crystal, space group, case, experimental value, method, remark, volume per atom [A^3/atom]
W2CoAl3, R-3m, -3% biaxial strain parallel to (0001), -, EAM (force field), doubtful: it relaxed to a cell whose proportions differ from the given one's by over 8%, 15
Li2CdGe, Fm-3m, -, -, SevenNet-0 (machine-learned potential), -, 17
AgSb2Te4, R-3m, -, -, rev-vdW-DF2, -, 30
Pb4SnS3Se2, I4/mmm, +2.4% biaxial strain parallel to (110), -, GGA-PBEsol, -, 28
ZrCuAl, Imma, -1.5% [010] uniaxial strain, -, r²SCAN, -, 16
Ta5Cr2, R-3m, +0.75% biaxial strain parallel to (0001), -, r²SCAN, -, 16
BiMoN3, Ama2, -, -, SevenNet-l3i5 (machine-learned potential), -, 16
Au3Cu, Pmmn, -1.6% biaxial strain parallel to (001), unstrained Au3Cu (Pm-3m): volume = 15.58 Å³/atom (diffraction), SevenNet-l3i5 (machine-learned potential), -, 17
Te2Se, P-3m1, -, -, rev-vdW-DF2, -, 29
Pb4Zn2Se3Te3, C2/m, pressurized to 4.5 GPa, -, r²SCAN, -, 26
TiS2, P63/mmc, -, TiS2 (C2/m): volume = 39.12 Å³/atom (diffraction), GFN1-xTB (tight binding), doubtful: it relaxed to a cell whose proportions differ from the given one's by over 8%, 17
Ca3HfMn2O9, P-3m1, -, -, r²SCAN, -, 11
Cu2AgInTiSe4, P-42m, -, -, r²SCAN, -, 25
InAl3As2P2, P3m1, -1.5% [11-20] uniaxial strain, -, PET-OMAD-S (machine-learned potential), -, 23
MnCuCo4Sn2, P4/mmm, -, -, GGA-PBEsol, -, 13
YTaBi2O8, Imm2, -, -, GGA-PBEsol, -, 14
rhombohedral Lu6MoO12, R-3, -, -, GGA-PBEsol, -, 13
SrTa2O6, P4/mmm, +2% biaxial strain parallel to (001), unstrained SrTa2O6 (Pnma): volume = 13.12 Å³/atom (diffraction), GGA-PBEsol, -, 14
Ba2AgIn4Al3, P-4m2, -, -, r2SCAN+rVV10, -, 26
C6H16O14, P-1, pressurized to 8 GPa, "C6H16O14 (P-1) at ambient pressure: volume = 7.50 Å³/atom (295 K, diffraction)", rVV10, -, 6
NaHgF3, R3c, -, -, PET-MAD-S 1.6 (machine-learned potential), -, 15
CaCoNiSi2, Imma, -, -, r²SCAN, -, 15
MnAg6Pt2, Immm, AFM stacking of FM (110) layers, -, GGA-PBEsol, -, 16
Zr2FeNi9, P4/mmm, -, -, EAM (force field), -, 12